With GGA-PBE, we obtain for Ti4CN (I-4m2, no. 119) a DOS near EF (about ±0.2 eV) of 0.525 states/eV per atom.

Calculations on Cs2CuBiCl6 (P4/mmm, no. 123) with revPBE+D3(BJ) (remark: doubtful) yield a DOS near EF (about ±0.2 eV) of 0.173 states/eV per atom.

Calculations on MnSn2 (I4/mcm) (+0.5% uniaxial strain along [100]) with GGA-PBE yield a DOS near EF (about ±0.2 eV) of 0.552 states/eV per atom, a spin polarisation of the electronic states near the Fermi level of -24.13 %, a largest on-site spin moment of 2.364 μB, an E_strain of 0.155 meV/atom and a stress along the uniaxial loading direction (positive for tension) of 0.715 GPa. When unstrained MnSn2 (I4/mcm) is measured, the ordered moment is 2.33 μB (for Mn, neutron diffraction).

Calculations on NiSi (Pmmn, no. 59) with GGA-PBEsol yield a DOS near EF (about ±0.2 eV) of 0.290 states/eV per atom and a mean Fermi speed of 5.742 10⁵ m/s.

With WC, we obtain for CoPt2Ni (P3m1, no. 156) ((0001) in-plane biaxial strain of -3%) a DOS near EF (about ±0.2 eV) of 1.146 states/eV per atom, a mean Fermi speed of 3.397 10⁵ m/s, a spin polarisation of the electronic states near the Fermi level of -65.93 % and a largest on-site spin moment of 1.931 μB.

With GGA-PBE, we obtain for NaCl-type YAs (-0.75% [001] uniaxial strain) a DOS near EF (about ±0.2 eV) of 0.111 states/eV per atom, an E_strain of 0.790 meV/atom and a stress along the uniaxial loading direction (positive for tension) of -1.349 GPa.

Calculations on ordered In0.5Ga0.5 (Pm-3m, no. 221) with GGA-PBEsol yield a DOS near EF (about ±0.2 eV) of 0.408 states/eV per atom and a relative energy vs. the C2/m polymorph of -8.57 meV/atom.

Calculations on RuNiCu (I4mm, no. 107) (cell parameters taken from CoNiCu) with GGA-PBEsol yield a DOS near EF (about ±0.2 eV) of 1.069 states/eV per atom, a mean Fermi speed of 3.243 10⁵ m/s, an intraband plasma frequency ωp (isotropic average) of 6.116 eV, an ab-plane unscreened plasma frequency of 6.545 eV, an intraband plasma frequency ωp (E ∥ c) of 5.151 eV and a (ρλ)_avg over directions of 5.510 10⁻¹⁶ Ω m².

With WC, we obtain for epsilon-TaN (P-62m, no. 189) ((0001) in-plane biaxial strain of +3%) (remark: doubtful) a DOS near EF (about ±0.2 eV) of 0.103 states/eV per atom.

With r²SCAN, we obtain for TaWN2 (P3m1, no. 156) (+1% [0001] uniaxial strain) a DOS near EF (about ±0.2 eV) of 0.764 states/eV per atom, a mean Fermi speed of 2.631 10⁵ m/s, an E_strain of 1.322 meV/atom and a stress along the uniaxial loading direction (positive for tension) of 3.141 GPa.

With GGA-PBE, we obtain for famatinite-type Cu3AsSe4 ((100) in-plane biaxial strain of +1.5%) a DOS near EF (about ±0.2 eV) of 0.410 states/eV per atom, an E_strain of 2.056 meV/atom and a mean biaxial stress (tension positive) of 0.989 GPa.

Calculations on CoPbH3 (Cmcm, no. 63) (under 4 GPa) with LDA yield a DOS near EF (about ±0.2 eV) of 0.346 states/eV per atom.

With LAK, we obtain for Pt2Pd3Ge2Si3 (P3m1) a DOS near EF (about ±0.2 eV) of 0.379 states/eV per atom.

With LDA, we obtain for ordered Ti0.5Zr0.5Te2 (P2/m, no. 10) (+2.4% uniaxial deformation along [010], cell otherwise fixed) (remark: doubtful) a DOS near EF (about ±0.2 eV) of 0.379 states/eV per atom.

Calculations on Ta (Im-3m) (at 20 GPa) with r2SCAN+rVV10 yield a DOS near EF (about ±0.2 eV) of 1.142 states/eV per atom, a mean Fermi speed of 6.898 10⁵ m/s, an intraband plasma frequency ωp (isotropic average) of 9.809 eV and a (ρλ)_avg over directions of 3.944 10⁻¹⁶ Ω m². As measured, Ta (Im-3m) at ambient pressure has a plasma energy of 7.2 eV (295 K, Drude fit).

Calculations on CoPd3Ge2Si2 (Pm, no. 6) (under 9 GPa) with GGA-PBEsol yield a DOS near EF (about ±0.2 eV) of 0.280 states/eV per atom.